DFT results

W2MoS6 (space group P3m1), +3% biaxial strain in the (0001) plane, other dimensions held
functional: PET-MAD-S 1.6+D3(BJ) (machine-learned potential)
lowest optical phonon at the zone centre (negative if imaginary): 19.69 cm⁻¹

ordered Mg$_{0.5}$Zn$_{0.5}$O (space group P3m1, no. 156), (0001) in-plane biaxial strain of +1.5%
functional: PBE
volume: 12.4 Å³/atom

layered hexagonal AlN (space group P6$_3$/mmc, no. 194)
functional: GW (G₀W₀@PBE)
calculated smallest direct gap: 4.953 eV
measured: AlN (F-43m): smallest direct gap = 5.93 eV (film, spectroscopic ellipsometry)

WTaO$_4$ (space group I-4m2, no. 119)
functional: PBEsol
bulk modulus: 225 GPa

B2 AlNi
functional: r2SCAN+rVV10
bulk modulus: 178 GPa
measured: bulk modulus = 166 GPa

WS$_2$, two-dimensional (2D) nanosheet
functional: PBEsol
electron affinity: 3.80 eV

tetragonal InTe, uniaxial strain ∥ [110]: -2.25%
functional: PBE
energy relative to the unstrained cell: 1.990 meV/atom
uniaxial stress, positive in tension: -0.736 GPa

WTi$_2$Ge$_6$ (space group C222, no. 21), (001) in-plane biaxial strain of -3%
functional: MACE-MPA-0 (machine-learned potential)
energy relative to the unstrained cell: 26.03 meV/atom
mean in-plane stress, positive in tension: -9.618 GPa

TiCrCN (space group R3m, no. 160), (0001) in-plane biaxial strain of -2%
functional: WC
remark: not the ground state
density of states within about 0.2 eV of the Fermi level: 0.710 states/eV per atom
mean Fermi velocity: 2.153 10⁵ m/s
spin polarisation near the Fermi level: 41.37 %
largest spin moment on one atom: 0.879 μB

TiMo$_2$ZrSi$_4$ (space group Pmm2, no. 25)
functional: PBEsol
density of states within about 0.2 eV of the Fermi level: 0.505 states/eV per atom

Sc2YGa3N6 (space group Cm)
functional: MACE-MPA-0 (machine-learned potential)
lowest optical phonon at the zone centre (negative if imaginary): -164.3 cm⁻¹

BiLiO$_2$ (space group P-6m2, no. 187)
functional: PBE+D3(BJ)
density: 6.619 g/cm³
mean distance to the nearest neighbour: 2.279 Å
lattice constant a: 3.970 Å
mean distance from the Bi site to its 4 nearest neighbours: 2.285 Å

In$_2$BiSbTe$_6$ (space group R3m, no. 160), (001) in-plane biaxial strain of +2%
functional: PBE+D3(BJ)
energy relative to the unstrained cell: 4.308 meV/atom
mean in-plane stress, positive in tension: 1.076 GPa

MoW$_2$Si$_6$ (space group C222, no. 21), (001) in-plane biaxial strain of +1%
functional: PBEsol
lattice constant a: 4.621 Å
lattice constant b: 8.013 Å
lattice constant c: 6.552 Å
density: 8.653 g/cm³
mean distance to the nearest neighbour: 2.551 Å
shortest distance from W to its first shell of neighbours: 2.567 Å

Sn$_4$Mn$_3$La$_3$ (space group Fdd2, no. 43)
functional: PBE
magnetic moment: 0.00 μB/atom

AlLaO$_3$ (space group P3m1, no. 156)
functional: MACE-MPA-0+D3(BJ) (machine-learned potential)
volume: 13.1 Å³/atom
measured: AlLaO3 (Pm-3m): volume = 11.11 Å³/atom (diffraction)

ordered Zr$_{0.5}$Ti$_{0.5}$O$_2$ (space group C2, no. 5)
functional: HSE03
calculated smallest direct gap: 4.910 eV
measured: Zr0.5Ti0.5O2 (alloy, Pbcn): band gap = 3.65 eV (diffuse reflectance at room temperature)

Zn$_2$CuI$_6$, two-dimensional (2D) nanosheet
functional: r²SCAN
remark: doubtful
magnetic moment: 0.11 μB/atom

NiAs-type CuSn
functional: PW91
density of states within about 0.2 eV of the Fermi level: 0.332 states/eV per atom
mean Fermi velocity: 11.04 10⁵ m/s

MoTi$_3$N$_2$ (space group Imm2, no. 44), uniaxial strain ∥ [010]: -0.75%
functional: MS2
density of states within about 0.2 eV of the Fermi level: 0.656 states/eV per atom

NbTl$_3$Se$_4$ (space group I-43m, no. 217)
functional: revTPSS
volume: 30.5 Å³/atom

MoNb$_2$HfN$_4$ (space group Cm, no. 8)
functional: PET-MAD-S 1.6 (machine-learned potential)
bulk modulus: 237 GPa

AgCs$_2$SbI$_6$ (space group P4/mmm, no. 123), uniaxial strain ∥ [110]: -0.75%
functional: PBE
lattice constant a: 6.044 Å
lattice constant c: 12.45 Å
density: 4.590 g/cm³
mean distance to the nearest neighbour: 3.222 Å
shortest distance from Cs to its first shell of neighbours: 4.026 Å
longest distance from Cs to its first shell of neighbours: 4.332 Å

ordered Sn$_{0.25}$Si$_{0.75}$ (space group P-4m2, no. 115), (110) in-plane biaxial strain of +2%, no out-of-plane cell relaxation
functional: PBEsol
energy relative to the unstrained cell: 9.562 meV/atom
mean in-plane stress, positive in tension: 3.202 GPa

Nb$_2$CN (space group R-3m, no. 166)
functional: PBEsol
density of states within about 0.4 eV of the Fermi level: 0.321 states/eV per atom

SnHfSr$_2$O$_6$ (space group P4/m, no. 83)
functional: PBEsol
hole mass (harmonic mean over directions): 1.105 m_e

AlTa$_3$ZrC$_5$ (space group R3m, no. 160), uniaxial strain ∥ [0001]: -0.75%
functional: LDA
volume: 10.8 Å³/atom

perovskite LuLaO$_3$, uniaxial strain ∥ [001]: +2%
functional: SCAN
calculated smallest direct gap: 4.691 eV
measured: LuLaO3 (Pnma): optical gap = 5.6 eV (at an unstated temperature, on a single crystal)

Ru$_3$TiO$_8$ (space group P2/m, no. 10), (001) in-plane biaxial strain of -2%
functional: GFN1-xTB (tight binding)
volume: 10.0 Å³/atom

HfCrN$_2$ (space group P4/mmm, no. 123)
functional: r²SCAN
bulk modulus: 249 GPa

AlCuPt$_2$ (space group P4/mmm, no. 123), uniaxial strain ∥ [110]: +1.5%
functional: PBEsol
density of states within about 0.2 eV of the Fermi level: 0.180 states/eV per atom
mean Fermi velocity: 6.236 10⁵ m/s
energy relative to the unstrained cell: 2.176 meV/atom
uniaxial stress, positive in tension: 3.418 GPa

FeGeSi (space group Cmmm, no. 65), (001) in-plane biaxial strain of -1%
functional: PBEsol
density of states within about 0.4 eV of the Fermi level: 0.500 states/eV per atom
spin polarisation near the Fermi level: -29.42 %
largest spin moment on one atom: 1.051 μB
energy relative to the unstrained cell: 3.201 meV/atom
mean in-plane stress, positive in tension: -3.992 GPa